Computed values

PBE run on CdIn2S4 (Fd-3m) finished: formation energy = -0.61 eV per atom
r2SCAN run on tetragonal Cs3SbTe4 (P-421c) finished: volume = 49.9 Å³ per atom
HSE06 run on BaAgSb (P63/mmc) finished: volume = 31.9 Å³ per atom [measured: volume = 30.99 Å³/atom (diffraction)]
r2SCAN+rVV10 run on hexagonal LaHI2 (P63/mmc) finished: net magnetic moment μ = 0.00 μ_B/atom
r2SCAN run on NaCoSnO4 (P4122) finished: formation energy = -1.65 eV per atom
r2SCAN+rVV10 fit to orders run on tetragonal MnLu2O2I4 (P-4m2), transition: Néel finished: Curie-Weiss temperature from energy mapping = -413 K, spin-wave bandwidth (total-energy mapping method) = 39 meV, magnon speed from a fit to the energies of magnetic configurations = 15.4 km s⁻¹
r2SCAN run on monoclinic NaKO (C2/m) finished: calculated energy gap = 2.34 eV
r2SCAN+rVV10 run on tetragonal AlLa4LiSi4 (P4/m) finished: formation energy = -0.69 eV per atom
PBE run on Ta3OsB3 (Cmcm) finished: ρ = 15.25 g/cm³, energy relative to competing phases = 48 meV atom⁻¹, cohesive energy = 8.02 eV per atom, DOS at EF = 0.36 per eV per atom
r2SCAN+U run on orthorhombic NiLaSrO4 (Cmmm) (remark: the magnetic order is undecided) finished: highest magnetic moment on any atom = 1.47 μB, magnetization = 0.13 T, energy change from FM to the most stable non-FM ordering = 0.0 meV per magnetic atom
r2SCAN run on monoclinic YO2H (P21/m) finished: net magnetic moment μ = 0.00 μ_B/atom
r2SCAN run on CuZn2(AsO4)2 (P-1) finished: highest magnetic moment on any atom = 0.69 μB, magnetization = 0.00 T, energy change from FM to the most stable non-FM ordering = -1 meV per magnetic atom
an optimally tuned hybrid (PBE-based) run on orthorhombic BaTlPO4 (Pnma) finished: tuned short-range Hartree–Fock exchange fraction = 32.2 %, spread Ω of the Wannier function used in the optimal tuning = 1.30 Å²
r2SCAN+D4 run on trigonal TaSe2 (P-3m1) finished: ρ = 8.11 g/cm³, energy relative to competing phases = 5 meV atom⁻¹, DOS at EF = 0.42 per eV per atom [measured: TaSe2 (2H, P63/mmc): density = 8.66 g/cm³]
r2SCAN run on cubic AlRuMnCr (F-43m) finished: calculated energy gap = 0.00 eV
r2SCAN run on cubic LuLi (Pm-3m) finished: net magnetic moment μ = 0.00 μ_B/atom